* MoPt2 intermetallic (Immm), -1% uniaxial strain along [100]: HSE calculated VBM–CBM gap 0.00 eV
* Mg5In intermetallic (R32): HSE calculated VBM–CBM gap 0.00 eV
* BaSi2 (P6/mmm), -0.5% uniaxial strain along [11-20]: revTPSS calculated VBM–CBM gap 0.00 eV; vs observed: unstrained BaSi2 (Pnma): band gap = 1.24 eV (diffuse reflectance)
* CaBiS2Br (C2/m), +3% biaxial strain in the (010) plane: r2SCAN+rVV10 calculated VBM–CBM gap 2.30 eV
* Rh5Co intermetallic (P4/mmm), at 6 GPa: GGA-PBEsol calculated VBM–CBM gap 0.00 eV
* NaICl2 (P6_3/mmc): r2SCANh+SOC calculated VBM–CBM gap 1.97 eV
* yttrium borate (P2_1/m), on the lattice of LaBO3: GGA-PBEsol calculated VBM–CBM gap 4.02 eV
* titanium platinum lead silicide (Ti3Pt3Pb2Si) (P3m1), on the lattice of Ti3Pt3Ge2Si: MS2 calculated VBM–CBM gap 0.90 eV
* Y2CN2O2 (P-3m1), -3% biaxial strain in the (0001) plane: DD-RSH-CAM calculated VBM–CBM gap 6.38 eV
* Pd3Ir3GeSi2 (P-6), on the lattice of Pd3Ni3GeSi2: LAK calculated VBM–CBM gap 0.00 eV
* SiSn (P63mc): DD-RSH-CAM calculated VBM–CBM gap 0.88 eV
* GdSnAl3 (I4mm): HSE03 calculated VBM–CBM gap 0.00 eV
* BaNi3Zn2 intermetallic (P6/mmm): PBEsol+DMFT calculated VBM–CBM gap 0.00 eV
* scandium indium nitride (Sc2InN3) (P-3m1), -1.2% biaxial strain in the (0001) plane: HSE calculated VBM–CBM gap 2.02 eV
* Sc2AlN3 (I4/mmm), +2.25% uniaxial strain along [001]: GGA-PBEsol calculated VBM–CBM gap 0.19 eV
* sodium silver antimonide (Na3Ag3Sb2) (R-3m), +2% uniaxial strain along [0001]: HSE calculated VBM–CBM gap 0.80 eV